| formula | space group | system | theory | volume [Å³/atom] | experiment |
|---|---|---|---|---|---|
| trigonal HfTi$_2$VN$_4$ | P3m1, trigonal | - | DFT-r2SCAN | 9.8 | - |
| tetragonal Be$_2$SnSiP$_4$ | I$\bar{4}$, tetragonal | - | PET-OMat-S (machine-learned potential) | 18.4 | - |
| cubic HfRuNiAl | F$\bar{4}$3m, cubic | - | DFT (LDA) | 14.0 | - |
| trigonal Ga$_2$Al$_2$P$_3$Sb | P3m1, trigonal | - | DFT-HSE06 | 22.4 | - |
| tetragonal Cu$_4$P | I4/m, tetragonal | - | DFT-r2SCAN | 11.8 | - |
| ScZrRuPt | F-43m | +1% biaxial strain in the (001) plane | DFT-HSE06 | 17.3 | - |
| ScCuTe2 | P-421m | - | DFT-PBEsol | 23.8 | - |
| tetragonal ordered Sc$_{0.875}$Ga$_{0.125}$N | I4/mmm, tetragonal | - | DFT-HSE06 | 11.1 | - |
| hexagonal Sr$_3$As$_2$P | P$\bar{6}$2m, hexagonal | - | HISS+SOC | 29.8 | - |
| β-beryllium monoxide | - | +3% uniaxial deformation along [100] | r²SCAN+D3(BJ) | 7.1 | unstrained BeO (P42/mnm): volume 6.97 Å³/atom (diffraction) |
| HfZrN2O | I4mm | - | MS0 | 17.4 | - |
| orthorhombic ordered CdS$_{0.5}$Te$_{0.5}$ | Pmn2$_1$, orthorhombic | at 1 GPa | DFT-r2SCAN | 29.3 | - |
| orthorhombic V$_2$Al$_5$Zn | Cmmm, orthorhombic | - | MACE-MPA-0 (machine-learned potential) | 14.2 | - |
| Sb2Se2Te | R3m | - | DFT (LDA) | 27.2 | volume 28.79 Å³/atom (diffraction) |
| ZnHg2SSe2 | Cmc21 | - | Stillinger-Weber (force field) | 25.2 | - |
| monoclinic ordered Zr$_{0.5}$Ti$_{0.5}$Si$_2$ | C2/m, monoclinic | - | HISS | 15.0 | - |